| Formula | Space group | Case | Method | Atomic volume [A^3/atom] | experimental value |
|---|---|---|---|---|---|
| Er$_2$Ir$_6$B | Fm$\bar{3}$m | - | GGA-PBE | 15.4 | - |
| K2PtO3 | C2/m | no spin | r²SCAN+rVV10 | 13.9 | - |
| Cr2NCl3 | P21/m | - | r²SCAN+U | 17.1 | - |
| Au$_3$Br$_2$ | Cmcm | - | r²SCAN+D4 | 26.4 | - |
| Mg$_2$AuP$_2$ | R$\bar{3}$m | - | r²SCAN | 21.4 | - |
| Ni$_{12}$H | P$\bar{3}$m1 | - | r²SCAN | 9.9 | - |
| RbFe(SO$_4$)$_2$ | P$\bar{3}$ | - | r²SCAN | 14.2 | - |
| NiMn$_2$Se$_4$ | C2/m | - | r²SCAN+rVV10 | 19.2 | - |
| La$_2$Mg | I4/mmm | - | GGA-PBE | 33.5 | - |
| TiMo | Cmme | - | r²SCAN+rVV10 | 16.1 | - |
| ordered Na$_{0.5}$Li$_{0.5}$TaO$_3$ | R3 | - | r²SCAN | 11.3 | - |
| Cs$_3$CoF$_6$ | I4/m | without spin polarization | r²SCAN+U | 19.9 | - |
| Cs$_2$NaTlBr$_6$ | Fm$\bar{3}$m | - | r²SCAN+rVV10 | 34.7 | - |
| AgMgGaF$_6$ | Imma | - | r²SCAN | 14.6 | - |
| K$_3$FeIF$_5$ | P4/m | - | r²SCAN+U | 21.9 | - |
| MgBe$_5$P$_4$ | P2$_1$/c | - | r²SCAN | 13.8 | - |
| CsBaAs$_2$P$_5$ | P2$_1$/m | without spin polarization | r²SCAN+rVV10 | 31.7 | - |
| caesium oxide | I4$_1$/amd | - | GGA-PBEsol | 36.4 | Cs2O (R-3m): volume 33.10 Å³/atom (diffraction) |
| mercury(II) metavanadate | C2/m | - | r²SCAN+rVV10 | 12.0 | HgV2O6 (Pbca): volume 11.69 Å³/atom (293 K, diffraction) |
| MnFe2F6 | P42/mnm | - | r²SCAN+U | 12.6 | - |
| Rb$_2$Mn$_4$AuAs$_3$ | P4/mmm | - | r²SCAN+rVV10 | 24.5 | - |
| Li$_5$Pd$_6$Pb$_6$ | R$\bar{3}$ | - | r²SCAN | 19.2 | - |
| Ni(OH)F | Pmn21 | - | PBE+U | 9.1 | - |
| ordered BSe$_{0.2}$S$_{0.8}$ | R$\bar{3}$m | - | r²SCAN | 15.0 | - |